Calculated properties

Crystal  Space group  System  Method  Result  measured
Cu2U2As3O  #129  -  r2SCAN+rVV10  net spin moment 0.6 Bohr magnetons per atom  -
Ni3TeO6  #146  -  r2SCAN+rVV10  V/N 10 A^3/atom  volume 10.37 Å³/atom (292 K, diffraction)
Hg11Br4Cl2  C2/m  -  r2SCAN+D3  formation energy from the elements -0.4 eV per atom  -
CrTbO4  #14  -  r2SCAN+U  V/N 12 A^3/atom  CrTbO4 (I41/amd): volume 13.48 Å³/atom (diffraction)
CeFeSi-type TiTbGe  -  -  DFT-PBE  formation energy from the elements -0.7 eV per atom  -
LaRbTe4  #125  -  DFT-r2SCAN  formation energy from the elements -1.2 eV per atom  -
B2 CdEu  -  -  DFT-r2SCAN  bulk elastic modulus 34 GPa  -
UAgF6  #148  -  r2SCAN+U  formation energy from the elements -3.1 eV per atom  -
Mn3Ni3SbAs2  P3m1  -  DFT-r2SCAN  crystal density 7.30 g/cc; E_compound − E_competing phases 14 meV/atom; energy of cohesion 3.94 eV per atom; electronic density of states at the Fermi level N(E_F) 0.30 per eV per atom  -
VNa3Te4  #215  -  DFT-PBE  crystal density 2.39 g/cc; E_compound − E_competing phases 97 meV/atom; energy of cohesion 2.84 eV per atom  -
CaNa2O2  #62  -  DFT-r2SCAN  V/N 15 A^3/atom  -
AgK2F6  #12  -  PBE0  DFT-PBE0 energy gap E_g 2.87 eV  -
monoclinic TiLi2O3  -  -  r2SCAN+U  net spin moment 0.0 Bohr magnetons per atom  -
CoTaSi  #62  -  DFT-r2SCAN  bulk elastic modulus 253 GPa  -
CeNi4Pb  F-43m  -  DFT-r2SCAN  maximum local magnetic moment 0.31 μB; saturation magnetisation μ_0M_s 0.12 T; unsigned degree of spin polarisation at E_F 6 %; energy gain of the FM state over the most stable alternative spin configuration 8 meV per magnetic atom  -
As2Se3  #164  -  r2SCAN+rVV10  net spin moment 0.0 Bohr magnetons per atom  -
Li3F5  P42/m  -  DFT-PBE  V/N 11 A^3/atom  -
AgP4Br  #4  -  DFT-HSE06  calculated minimum vertical gap between the valence and conduction bands 1.26 eV  -
ThSbTe  #129  -  DFT-r2SCAN  crystal density 8.80 g/cc; E_compound − E_competing phases -45 meV/atom; energy of cohesion 4.80 eV per atom; electronic density of states at the Fermi level N(E_F) 0.40 per eV per atom  -
TaHf2LuO8  #3  -  DFT-r2SCAN  ε_∞ (r2SCAN) 4.49  -
cubic perovskite CrBaO3  #221  -  DFT-r2SCAN  V/N 12 A^3/atom  -
cubic spinel Fe2CaO4  -  compare: mixture  RPBE  RPBE band gap 0.67 eV  Fe2CaO4 (orthorhombic, Pnma): band gap 1.9 eV
AsCl5  #59  -  DFT-r2SCAN  crystal density 2.33 g/cc; E_compound − E_competing phases 17 meV/atom; energy of cohesion 2.14 eV per atom  -
CuCs3C4  #166  -  DD-r2SCANH with spin-orbit coupling  calculated band gap E_g 5.2 eV  -
AuRb2As  #152  -  DFT-r2SCAN  formation energy from the elements -0.6 eV per atom  -
CuKF5  #2  -  DFT-r2SCAN  maximum local magnetic moment 0.50 μB; saturation magnetisation μ_0M_s 0.00 T; energy gain of the FM state over the most stable alternative spin configuration -8 meV per magnetic atom  -
PdCaF6  #166  -  r2SCAN+rVV10  formation energy from the elements -2.5 eV per atom  -
GdNa3O3  #221  -  DFT-r2SCAN  V/N 15 A^3/atom  -
VFe  Pm-3m  -  DFT-r2SCAN  maximum local magnetic moment 2.47 μB; saturation magnetisation μ_0M_s 0.37 T; unsigned degree of spin polarisation at E_F 28 %  ordered moment 0.9 μB (for Fe, ordered alloy, sublattice average, slight atomic disorder, neutron diffraction), saturation moment per atom 0.41 μB (saturation magnetisation)
CaMgCu  Pnma  -  DFT-r2SCAN  width of the central 80% of the occupied Cu d states 0.42 eV  -
Si3O4BrCl3  #5  -  PBE0  formation energy from the elements -2.2 eV per atom  -
FeCdO3  #148  -  DFT-HSE06  formation energy from the elements -1.1 eV per atom  -